Calculated properties

crystal & symmetry & case & functional & result & lab value \\
\hline
Ti$_3$ZnC$_2$ & P6$_3$/mmc & - & r2SCAN & G 102 GPa; elastic modulus 250 GPa & - \\
ordered Ba$_{1.5}$Sr$_{0.5}$ZnWO$_6$ & R3m & - & r2SCAN+rVV10 & magnetic moment 0.00 μB per atom & - \\
TaNb6Ga & Pm-3 & (201) surface & r2SCAN & surface energy per unit area 2.44 J/m2 & - \\
ordered Ba$_{0.5}$Ca$_{0.5}$Ga$_2$O$_4$ & Imm2 & - & an optimally tuned hybrid (PBE-based, with a spin-orbit correction) & computed energy difference ΔE$_g$ between the smallest direct and fundamental band gaps using the optimally tuned (OT) hybrid 0.00 eV & - \\
Ga$_2$BiP & I$\bar{4}$2d & Na interstitial defect (Na$_\text{i}$) & the study of a defect (r2SCAN+rVV10, against HSE06's band edges) & defect formation energy at mid-gap under the most favorable growth conditions 1.13 eV; interstitial E$_f$ at E$_F$ = E$_g$/2 (elemental chemical potential) 0.24 eV & - \\
A15 Mo$_3$Ga & Pm$\bar{3}$n & - & r2SCAN & ΔE$_f$ -0.19 eV/atom & formation enthalpy = -66.4 kJ/mol (powder, high-temperature direct synthesis calorimetry) \\
Hf2NbTe2 & I4/mmm & - & r2SCAN+rVV10 & Wulff shape elongation 1; flatness of the equilibrium crystal shape 4.79; percentage of total facet area from the dominant form in the equilibrium morphology 68 %; weighted surface energy of the Wulff shape 0.534 J/m2; 5 nm particle formation energy -0.540 eV/atom; sphericity of the Wulff shape 0.64 & - \\
Pu$_2$Ga & P6$_3$/mmc & - & r2SCAN & mean atomic volume 24.4 Å³/atom & - \\
Be2SnSiP4 & I-4 & - & HSE06 & computed minimum direct band gap 1.89 eV & - \\
HfCuSi$_2$ & P4/nmm & (111)-oriented surface & r2SCAN+rVV10 & surface energy per unit area 1.91 J/m2 & - \\
ordered GaSb$_{0.875}$As$_{0.125}$ & F$\bar{4}$3m & - & r2SCAN+rVV10 & ΔE$_f$ -0.22 eV/atom & - \\
zircon ErVO$_4$ & - & - & r2SCAN & mean atomic volume 12.9 Å³/atom & volume = 13.17 Å³/atom (diffraction) \\
BaAg$_4$Ga$_2$ & Cmmm & - & r2SCAN & ΔE$_f$ -0.23 eV/atom & - \\
Ga$_2$Se$_5$ & C2/m & H interstitial defect (H$_\text{i}$) & r2SCAN+rVV10, against HSE06's band edges & energy separation between the deepest defect level and the nearest band edge 0.73 eV; donor level below the CBM 0.73 eV; acceptor ionisation energy (E$_A$ − E$_V$) 1.13 eV; ΔE$_{form}$(H_i, q = +1) at the VBM 0.22 eV & - \\
GeI$_2$Cl & C2/m & Ge-site As (As$_\text{Ge}$) & the study of a defect in HSE06 (on r2SCAN+rVV10's structures) & HSE06 defect acceptor level above the VBM 1.95 eV; deepest defect level from the nearest band edge (HSE06) 1.38 eV; dopant donor ionisation energy from the conduction-band edge calculated with HSE06 1.65 eV & - \\
Sc$_6$Sb$_5$Se & C2/m & - & r2SCAN & ρ$_{calc}$ 5.39 g/cm3; energy relative to competing phases 3 meV per atom; cohesive energy of the solid 4.53 eV/atom; electronic density of states at the Fermi level N(E$_F$) 0.23 per eV per atom & - \\